Computed values

Compound, Symmetry, System, Theory, Remark, Result, experiment
B2 RuV, -, "-3% (111) biaxial strain, out-of-plane dimension fixed", PET-OMAD-S (machine-learned potential), -, "energy relative to the unstrained cell 45.83 meV/atom; mean in-plane stress, positive in tension -20.10 GPa", -
Sb2SnSe5, "P1, No. 1", -, rVV10, -, volume 33.3 Å³/atom, -
GeSi6C7, "I-4m2, No. 119", -, PET-OMAD-S (machine-learned potential), -, bulk modulus 208 GPa, -
Sc3ZnAl2, P4/mmm, -1.5% biaxial strain in the (110) plane, r2SCAN, -, strain normal to the (110) plane 0.622 %, -
Ca2SrSSe2, "Immm, No. 71", (001) plane strained biaxially by -2.4%, r2SCAN, -, lowest optical phonon at the zone centre (negative if imaginary) 113.7 cm⁻¹; mean electronic relative permittivity 4.886; long-wavelength refractive index (mean over directions) 2.210, -
ordered GaAs0.2Sb0.8, "Cm, No. 8", -, HSE06, doubtful: it includes the strain energy of another functional's geometry, energy of formation -0.28 eV/atom, -
KZnP, P4/nmm, -, PBEsol, -, lowest optical phonon at the zone centre (negative if imaginary) 85.52 cm⁻¹; mean lattice thermal conductivity at 300 K 4.085 W/(m K); mean lattice thermal conductivity at 300 K with a single isotope of each element 4.145 W/(m K), -
CoK2F2Br2, "C2/m, No. 12", (001) plane strained biaxially by -1%, HSE06, doubtful: two programs disagree under PBEsol, calculated band gap 4.70 eV, -
ordered Cd0.25Zn0.75S, "P-4m2, No. 115", constrained to the CdZn3Se4 lattice, SCAN, -, calculated band gap 1.62 eV, "Cd0.25Zn0.75S (alloy, P63mc): band gap = 3.2 eV (film, optical absorption)"
Mg3Cd3S4Te2, "P3m1, No. 156", -, PET-OMat-S (machine-learned potential), -, elastic constant C44 12.53 GPa; Poisson's ratio (Hill average) 0.349; longitudinal speed of sound in a polycrystal 4.065 km/s; transverse speed of sound in a polycrystal 1.959 km/s; elastic Debye temperature 215.9 K, -
HfCa6Se2S6, "Fm-3m, No. 225", -, HSE06, -, calculated band gap 3.25 eV, -
α-PbO, "P4/nmm, No. 129", "ε_[100] = +1.6%, uniaxial", LDA, -, volume 19.0 Å³/atom, "unstrained PbO (P4/nmm): volume = 19.68 Å³/atom (77 K, diffraction)"
ScInRb2S4, "P2/m, No. 10", -, MACE-MPA-0 (machine-learned potential), -, shear modulus (Hill average) 22.65 GPa; Young's modulus (Hill average) 57.83 GPa; Poisson's ratio (Hill average) 0.277; longitudinal speed of sound in a polycrystal 4.425 km/s; transverse speed of sound in a polycrystal 2.459 km/s; elastic Debye temperature 277.2 K, -
LaNaSeS, "C2/m, No. 12", -, PET-OMat-S (machine-learned potential), -, bulk modulus 35 GPa, -
ordered Sr0.5Ca0.5Cd, "Amm2, No. 38", -, PBEsol, -, lowest optical phonon at the zone centre (negative if imaginary) 68.10 cm⁻¹; electron-phonon coupling constant λ 0.457; electrons' mean free path at 300 K 4.942 nm, -
Nb6InSn, Pm-3, -2% uniaxial strain along [001], r²SCAN+rVV10, -, "density of states within about 0.2 eV of the Fermi level 1.325 states/eV per atom; uniaxial stress, positive in tension -3.421 GPa", -